First-principles data

galena (lead sulfide) [Fm3̄m, no. 225] | GGA-PBE (remark: without LO-TO splitting) | highest Γ-point phonon frequency: 43 cm^-1 [expt.: highest zone-centre phonon = 65 cm⁻¹ (at 300 K)]
YSc₂InN₄ [I4̄m2, no. 119], (001) in-plane biaxial strain of -0.75% | r²SCAN (remark: without LO-TO splitting) | highest Γ-point phonon frequency: 517 cm^-1
RuSi₂ [Fm3̄m, no. 225], lattice parameters set to CoSi₂ values | AM05 (remark: without LO-TO splitting) | highest Γ-point phonon frequency: 404 cm^-1
Zr₂TiMoN₄ [I4̄m2, no. 119] | PET-OMAD-S (machine-learned potential) (remark: without LO-TO splitting) | highest Γ-point phonon frequency: 584 cm^-1
CoPt₇Ni₆ [C2/m, no. 12] | MACE-MPA-0 (machine-learned potential) (remark: without LO-TO splitting) | highest Γ-point phonon frequency: 215 cm^-1
Fe₃Co₅ [Amm2, no. 38] | MEAM (force field) (remark: without LO-TO splitting) | highest Γ-point phonon frequency: 317 cm^-1
indium phosphide (InP), (001) in-plane biaxial strain of +1.5% | GFN1-xTB (tight binding) (remark: without LO-TO splitting) | highest Γ-point phonon frequency: 327 cm^-1 [expt.: unstrained InP (zinc blende (B3), F-43m): highest zone-centre phonon = 306.9 cm⁻¹ (confocal micro-Raman)]
HfMo2N3 [P-6m2] | MACE-MPA-0 (machine-learned potential) (remark: without LO-TO splitting) | highest Γ-point phonon frequency: 567 cm^-1
InScO₃ [P6₃/mmc, no. 194], lattice parameters set to InAlO₃ values | GGA-PBE (remark: without LO-TO splitting) | highest Γ-point phonon frequency: 775 cm^-1
MgPbO₂ [P4/nmm, no. 129] | GGA-PBE (remark: without LO-TO splitting) | highest Γ-point phonon frequency: 526 cm^-1
SmMn2Si2 [I4/mmm], -3% biaxial strain in the (001) plane, other dimensions held | GGA-PBEsol (remark: without LO-TO splitting) | highest Γ-point phonon frequency: 416 cm^-1
WMoS₄ [P6̄m2, no. 187] | DFT-LDA (remark: without LO-TO splitting) | highest Γ-point phonon frequency: 472 cm^-1
LiCuO₂ [C2/m, no. 12], 2.5 GPa | PET-OMAD-S+D3(BJ) (machine-learned potential) (remark: without LO-TO splitting) | highest Γ-point phonon frequency: 655 cm^-1
antifluorite potassium sulfide | PBE+D3(BJ) (remark: without LO-TO splitting) | highest Γ-point phonon frequency: 173 cm^-1
MgAl2 [Fd-3m], +0.75% biaxial strain in the (001) plane | MACE-MPA-0 (machine-learned potential) (remark: without LO-TO splitting) | highest Γ-point phonon frequency: 297 cm^-1
IrRhAl₂ [P4/mmm, no. 123], ε_biax = +2% in the (001) plane, all other strains zero | GGA-PBEsol (remark: without LO-TO splitting) | highest Γ-point phonon frequency: 401 cm^-1
Zn₅HgSe₆ [P3m1, no. 156] | Stillinger-Weber (force field) (remark: without LO-TO splitting) | highest Γ-point phonon frequency: 333 cm^-1
AuGaTe₂ [R3m, no. 160] | GGA-PBE (remark: without LO-TO splitting) | highest Γ-point phonon frequency: 195 cm^-1
NbAs [P-6m2] | optB88-vdW (remark: without LO-TO splitting) | highest Γ-point phonon frequency: 251 cm^-1 [expt.: NbAs (non-centrosymmetric body-centred tetragonal (NbAs type), I41md): highest zone-centre phonon = 268.2 cm⁻¹ (single crystal, 300 K, polarized micro-Raman)]
2H-tungsten diselenide [P6₃/mmc, no. 194], (0001) in-plane biaxial strain of -0.5% | PBE+D3(BJ) (remark: without LO-TO splitting) | highest Γ-point phonon frequency: 307 cm^-1 [expt.: unstrained WSe2 (P63/mmc): highest zone-centre phonon = 310 cm⁻¹ (resonant Raman scattering)]
titanium nitride (TiN) | GGA-PBEsol (remark: without LO-TO splitting) | highest Γ-point phonon frequency: 535 cm^-1
TiMoN2 [P-6m2] | GGA-PBEsol (remark: without LO-TO splitting) | highest Γ-point phonon frequency: 610 cm^-1
NbWSi₄ [F222, no. 22] | PET-MAD-S 1.6 (machine-learned potential) (remark: without LO-TO splitting) | highest Γ-point phonon frequency: 431 cm^-1
InScS₃ [P6₃/mmc, no. 194] | GGA-PBE (remark: without LO-TO splitting) | highest Γ-point phonon frequency: 394 cm^-1
Na2Au2TeSe [P4mm] | DFT-LDA (remark: without LO-TO splitting) | highest Γ-point phonon frequency: 181 cm^-1
AuPdIn [F4̄3m, no. 216] | PET-OMAD-S (machine-learned potential) (remark: without LO-TO splitting) | highest Γ-point phonon frequency: 161 cm^-1
W2CoAl5 [P4/mmm] | MACE-MPA-0 (machine-learned potential) (remark: without LO-TO splitting) | highest Γ-point phonon frequency: 348 cm^-1
MgZn3S4 [P3m1], -0.75% biaxial strain in the (0001) plane | GGA-PBEsol (remark: without LO-TO splitting) | highest Γ-point phonon frequency: 394 cm^-1
D019 yttrium trialuminide [P6₃/mmc, no. 194], (0001) in-plane biaxial strain of -2.4% | r²SCAN (remark: without LO-TO splitting) | highest Γ-point phonon frequency: 331 cm^-1
HfZr₂S₆ [P3̄m1, no. 164] | MACE-MPA-0 (machine-learned potential) (remark: without LO-TO splitting) | highest Γ-point phonon frequency: 328 cm^-1
zinc-blende silicon carbide, (001) in-plane biaxial strain of +1.5% | GGA-PBEsol (remark: without LO-TO splitting) | highest Γ-point phonon frequency: 770 cm^-1 [expt.: unstrained SiC (3C (zinc blende), F-43m): highest zone-centre phonon = 797.5 cm⁻¹ (292 K, FTIR reflectance)]
CaPt [P2₁3, no. 198] | PET-MAD-S 1.6 (machine-learned potential) (remark: without LO-TO splitting) | highest Γ-point phonon frequency: 228 cm^-1